Simulation summary

[DFT (r2SCAN)] silica (SiO2) (Fddd, No. 70), +0.5% (001) biaxial strain: theoretical minimum vertical band gap = 6.289 eV [measured: unstrained SiO2 (P42/mnm): optical gap = 8.75 eV (single crystal, 290 K, optical absorption threshold)]
[PBE+U] Na7Co3V2O12 (C2, No. 5): ΔHf = -1.8 eV per atom
[DFT (PBEsol)] HfAu2 (I4/mmm, No. 139): product of resistivity and electron mean free path in the ab plane = 19.50 10⁻¹⁶ Ω m², c-axis resistivity–mean free path product = 31.39 10⁻¹⁶ Ω m²
[DFT (PBEsol)] MnBi2Te4, sheet: unit-cell edge length a = 4.258 Å, ⟨dNN⟩ = 2.957 Å, distance between the outermost atomic planes = 10.77 Å, minimum distance from Te to its nearest neighbors = 2.877 Å, largest Te–ligand distance in the first coordination shell = 3.016 Å
[rSCAN] Nb6AlSb (Pm-3, No. 200): electronic density of states near the Fermi level (within about 0.2 eV) = 1.333 states/eV per atom
[PBE+D3] CdZn2O3 (Cm), +2.25% uniaxial strain along [100], other dimensions held: energy relative to the unstrained structure = 3.341 meV atom⁻¹, uniaxial stress (tension positive) = 3.393 GPa
[LDA+U] ScBi2FeO6 (R3, No. 146), +2.25% (0001) biaxial strain (remark: not the ground state): total magnetic moment per atom = 0.5 μB/atom
[DFT (PBE)] CuFeOS (P3m1, No. 156) (remark: not the ground state): theoretical bandgap = 0.0 eV